Simulation summary

crystal  space group  system  expt.  method  remark  result
AlB3N4  P-43m, cubic  +1.12% shear strain between [110] and [001]  -  PBEsol  -  mean nearest-neighbour (NN) spacing 1.630 Å; min. B–1NN distance 1.608 Å; longest B bond length in the first coordination shell 1.625 Å
AlB2-type TaB2  P6/mmm  -  -  PET-OMAD-S (machine-learned potential)  without LO-TO splitting  highest Γ-point phonon frequency 777 cm-1
half-Heusler TaFeSb  F-43m, cubic  -  -  LDA  -  frequency of the lowest Γ-point optical mode (negative values denote imaginary frequencies) 188.9 cm-1
ordered Si0.875Ge0.125  P-43m, cubic  -  -  PBE  -  VRH shear modulus G 60.70 GPa; Hill-averaged Young's modulus 147.2 GPa; highest Γ-point phonon frequency of the simulation cell 489.8 cm-1; mixing energy relative to Ge and Si in the Fd-3m structure 10.60 meV per atom; Poisson's ratio from the Hill-averaged bulk and shear moduli 0.212; Vickers hardness (empirical model) 9.165 GPa
AlB2-type scandium diboride  -  -  -  PBEsol  without LO-TO splitting  highest Γ-point phonon frequency 768 cm-1
2H-SnS2  P-3m1  -2% biaxial strain in the (0001) plane  -  PBE+D3  -  electron band mass 0.39 m_0
HT-lithium cobalt dioxide  -  +1.5% biaxial strain in the (0001) plane  unstrained LiCoO2 (R-3m): thermal conductivity = 4 W/(m K) (polycrystal, 280 K, steady-state)  PBEsol  -  frequency of the lowest Γ-point optical mode (negative values denote imaginary frequencies) 234.3 cm-1; average κL at 300 K 23.69 W m⁻¹ K⁻¹; in-plane (⊥ c) lattice thermal conductivity at 300 K 32.17 W m⁻¹ K⁻¹; κph ∥ c at 300 K 6.727 W m⁻¹ K⁻¹; average κL at 300 K (isotopically pure) 24.09 W m⁻¹ K⁻¹
β-mercury(II) sulfide  -  -  volume = 25.05 Å³/atom (diffraction)  WC  -  volume per atom 26.0 Å3/atom
MgLa  Pm-3m, cubic  on the lattice of MgY  -  PBEsol  doubtful  λe-ph 0.564; 300 K electron mean free path 3.995 nm
B2 TiRu  Pm-3m  -  -  PBE  -  density of states N(E) averaged over approximately EF ± 0.2 eV 0.257 states/eV per atom; ⟨vF⟩ 7.084 10⁵ m/s
anti-La2O3-type Mg3Sb2  -  -1.5% biaxial strain in the (0001) plane  unstrained Mg3Sb2 (P-3m1): volume = 26.18 Å³/atom (diffraction)  LAK  -  volume per atom 26.2 Å3/atom
β-cristobalite SiO2  I-42d  +1% biaxial strain in the (001) plane  -  PBEsol  -  out-of-plane strain normal to (001) -0.357 %